Calculated properties

formula, symmetry, system, measured, functional, remark, result
MgCdSTe, "Pmm2, no. 25", -4.5% isotropic strain within the (001) plane, -, DFT (r2SCAN), -, a 4.153 Å; b 4.178 Å; unit-cell edge length c 6.439 Å; mass per unit volume 4.405 g/cc; average nearest-neighbor distance 2.559 Å; shortest Te nearest-neighbour distance 2.739 Å
calcium pyroniobate, "Cmc2_1, no. 36", -, "Ca2Nb2O7 (P21): formation enthalpy -3346 kJ/mol, or -3.153 eV/atom (298.15 K)", r2SCAN+rVV10, -, formation energy from the elements -3.22 eV atom⁻¹
SnSi3, "Pmn2_1, no. 31", -, -, DFT-PBEsol, -, maximum zone-centre phonon frequency ω_max of the modelled cell 480.4 cm⁻¹
InAl2P2Sb, Imm2, -, -, MN15-L, -, harmonic average of the effective mass of holes over crystal directions 0.372 m0
ZrFeNiSi2, "I-4m2, no. 119", -, -, optPBE-vdW, -, stiffness matrix element C33 294.2 GPa; stiffness matrix element C44 101.7 GPa; VRH Poisson's ratio 0.265; longitudinal sound velocity vl (polycrystalline) 6.947 km/s; shear sound speed (polycrystalline) 3.929 km/s; θD^el 541.4 K
BaSrF4, P4/mmm, 1 + 1 superlattice, -, DFT-PBEsol, -, average high-frequency dielectric constant 2.357; isotropic average of the lattice thermal conductivity tensor at 300 K 4.837 W m⁻¹ K⁻¹; in-plane (⊥ c) lattice thermal conductivity at 300 K 5.124 W m⁻¹ K⁻¹; c-axis lattice thermal conductivity at 300 K 4.261 W m⁻¹ K⁻¹; isotropic average of the lattice thermal conductivity tensor at 300 K in the absence of isotopic disorder 4.844 W m⁻¹ K⁻¹; directionally averaged long-wavelength refractive index 1.535
SrCa4CdTe6, "C2/m, no. 12", -, -, rev-vdW-DF2, -, formation energy from the elements -1.50 eV atom⁻¹
Ba2AlTaO6, Fm-3m, -, -, DFT (LDA), -, formation energy from the elements -3.40 eV atom⁻¹
omega-phase niobium, -, -, "Nb (Im-3m): band gap 0 eV (a metal, no gap)", hybrid DFT (HSE06), -, calculated band gap 0.00 eV
Ni4CdSb, "C2/m, no. 12", -, -, DFT-PBEsol, without LO-TO splitting, highest phonon wavenumber at q = 0 (without LO–TO splitting) 236 cm⁻¹
magnesium oxide, -, -, volume 9.34 Å³/atom (diffraction), r2SCAN+D3(BJ), -, volume per atom 9.2 A^3/atom
Hg3S2Te, "I-4m2, no. 119", -, -, DFT-PBEsol, without LO-TO splitting, highest phonon wavenumber at q = 0 (without LO–TO splitting) 247 cm⁻¹
Al5P3AsSb, "R3m, no. 160", -, -, MACE-MPA-0 (machine-learned potential), -, G_VRH 36.00 GPa; polycrystalline Young's modulus (Hill) 94.25 GPa; stiffness matrix element C11 136.9 GPa; stiffness matrix element C12 57.09 GPa; stiffness matrix element C13 51.36 GPa; stiffness matrix element C33 147.0 GPa
Ru2CoAl4, "R-3m, no. 166", [11-20] axis strained uniaxially by +2%, -, DFT-PBEsol, -, density of states N(E) averaged over approximately EF ± 0.2 eV 0.513 states/eV per atom; ΔE vs. the undeformed cell 3.576 meV atom⁻¹; uniaxial stress (tension positive) 4.119 GPa
calcium nitride hydride, "R3m, no. 160", -, -, hybrid DFT (HSE06), -, calculated band gap 2.99 eV
InGa3P3As, "Amm2, no. 38", +1% axial strain along [001] at fixed cross-section, -, hybrid DFT (HSE06), -, calculated band gap 1.63 eV
In3Ga3Sb2P4, Cm, -1.6% biaxial strain in the (001) plane, -, DFT (r2SCAN), -, maximum first-shell Sb–neighbour separation r_max 2.811 Å; perpendicular strain ε⊥ along the (001) normal 1.235 %
NiRhF6, "R-3, no. 148", "+2.4% (0001) biaxial strain, out-of-plane dimension fixed", -, MS0, -, largest local spin magnetic moment μ_spin 1.793 μ_B
MgScCo4, "F-43m, no. 216", -, -, DFT (LDA), -, magnetic moment per atom 0.69 Bohr magnetons per atom
Ga2AlSbAs2, "Cm, no. 8", -, -, DFT (r2SCAN), -, longitudinal sound velocity vl (polycrystalline) 4.986 km/s; shear sound speed (polycrystalline) 2.916 km/s; θD^el 330.2 K
Y2Mn2Ga, "Cmmm, no. 65", -, -, HSEsol, -, calculated band gap 0.00 eV
Cr3Si-type Nb3Rh, -, -, -, DFT-PBEsol, -, resistivity ρ at 300 K 50.2 μΩ-cm
A15 V3Ir, -, "+3.6% (111) biaxial strain, out-of-plane dimension fixed", -, hybrid DFT (HSE06), -, density of states N(E) averaged over approximately EF ± 0.2 eV 0.356 states/eV per atom; ΔE vs. the undeformed cell 61.35 meV atom⁻¹; direction-averaged in-plane stress σip (positive for tension) 18.91 GPa
GeNb3C3Sn, "R3m, no. 160", -, -, DFT-PBEsol, -, minimum optical phonon frequency ω_min at the Γ point (imaginary modes negative) -38.05 cm⁻¹